Calculated properties

As measured, unstrained LiNbO2 (P63/mmc) has a volume of 9.66 Å³/atom (diffraction). Calculations on LiNbO2 (space group P63/mmc) (-2% uniaxial strain along [11-20]) with GGA-PBEsol yield a V/N of 9.3 Å^3/atom.
With PET-MAD-S 1.6 (machine-learned potential), we obtain for KTlH2F4 (space group I422, no. 97) a second-order elastic constant C44 of 7.25 GPa, an isotropic Poisson ratio (VRH) of 0.353, a vL (polycrystal) of 3.148 km s⁻¹, an isotropic aggregate VS of 1.499 km s⁻¹ and a ΘD (elastic) of 206.3 K.
With HSE06 hybrid DFT, we obtain for iridium(IV) sulfide (space group P42/mnm, no. 136) (remark: without LO-TO splitting) a top zone-centre optical mode of 487 1/cm.
With LAK, we obtain for MgZr (space group P-3m1, no. 164) a V/N of 24.1 Å^3/atom.